* Sn3Pb3C4Ge2 (P3m1): rev-vdW-DF2 formation energy 0.95 eV atom⁻¹
* Ge2O6Ti (No. 21): SCAN computed smallest direct gap 4.494 eV
* ZrGeSb (P4/nmm), +1.5% shear strain between [100] and [001]: DFT-PBEsol electronic density of states near the Fermi level (within about 0.2 eV) 0.344 states/eV per atom, strain energy 1.172 meV/atom, shear component of the stress tensor 1.259 GPa
* CdHgSTe (No. 156), biaxially strained by +2% in the (0001) plane, cell otherwise fixed: r²SCAN+rVV10 strain energy 7.103 meV/atom, mean biaxial stress (tension positive) 1.937 GPa
* tin carbide (No. 119): PET-OMat-S (machine-learned potential) formation energy 1.22 eV atom⁻¹
* diindium tritelluride, sheet: DFT-PBE valence band maximum below the vacuum level 4.79 eV
* W3MoSe4Te4 (Pmm2): PET-OMat-S+D3(BJ) (machine-learned potential) average volume per atom 22.5 A^3/atom
* 1T-titanium diselenide, at p = 2 GPa: GFN1-xTB (tight binding) (remark: doubtful: it relaxed to a cell whose proportions differ from the given one's by over 8%) average volume per atom 18.8 A^3/atom; vs measured: TiSe2 (P-3m1) at ambient pressure: volume = 21.60 Å³/atom (diffraction)
* BiSSbTe2, sheet: DFT-PBE valence band maximum below the vacuum level 5.21 eV
* SeSn2Te (No. 99): DFT (LDA) formation energy 0.15 eV atom⁻¹
* PbS2Sn (No. 166): DFT-PBEsol average volume per atom 24.6 A^3/atom
* 3C-silicon carbide: DFT-PBE ε(0) 10.4; vs measured: static permittivity = 9.6 (3C, 298 K)
* AsGa2P (No. 8), biaxially strained by +3.6% in the (010) plane, cell otherwise fixed: MACE-MPA-0 (machine-learned potential) strain energy 22.88 meV/atom, mean biaxial stress (tension positive) 4.178 GPa
* perovskite barium tin oxide: MACE-MPA-0 (machine-learned potential) G_Hill 83.01 GPa, VRH-averaged elastic modulus E 206.1 GPa, elastic constant C11 246.6 GPa, elastic constant C12 76.03 GPa, elastic constant C44 81.51 GPa, Poisson's ratio (Voigt–Reuss–Hill average) 0.241; vs measured: shear modulus = 99.9 GPa (ceramic, 298 K, 95% dense), Young's modulus = 244 GPa (cubic, ceramic), Poisson's ratio = 0.221 (polycrystal, 95% dense, ultrasonic pulse-echo)
* CuGd3S7Si (No. 173): PBE+U total magnetic moment per atom 1.75 Bohr magnetons per atom
* As5In6P (No. 156): DFT-PBEsol (remark: without LO-TO splitting) highest phonon wavenumber at q = 0 (without LO–TO splitting) 308 cm^-1
* h-boron nitride (No. 194): hybrid DFT (HSE06) computed electronic band gap 4.80 eV; vs measured: band gap = 6.4 eV (hexagonal, approximate)
* Ga4InN6Sc (No. 8): GFN1-xTB (tight binding) bulk elastic modulus 99 GPa
* AlGaO3 (No. 8), +1.5% [001] uniaxial strain: HSE06@PBE computed electronic band gap 4.90 eV; vs measured: AlGaO3 (alloy, R-3c): band gap = 6.45 eV (film, XPS energy-loss onset)
* Ba2AuSbS4 (Pmmm), at 0.5 GPa: PET-OMat-S (machine-learned potential) average volume per atom 29.3 A^3/atom
* PbBi4Te7 (P-3m1): MACE-MPA-0 (machine-learned potential) (remark: doubtful: it includes the strain energy of another functional's geometry) formation energy -0.30 eV atom⁻¹; vs measured: formation enthalpy = -253 kJ/mol (298 K)
* As3Ga2In4P3 (No. 8), under biaxial strain of -0.5% in the (001) plane: DFT-PBEsol average volume per atom 24.7 A^3/atom
* As4Bi2SeTe8 (No. 8): r²SCAN+rVV10 orientationally averaged effective hole mass (harmonic average) 0.205 m₀
* WO3 (Pm-3m), -1% biaxial strain in the (110) plane: HSE06@PBE computed electronic band gap 2.12 eV; vs measured: unstrained WO3 (P21/c): band gap = 2.8 eV (approximate)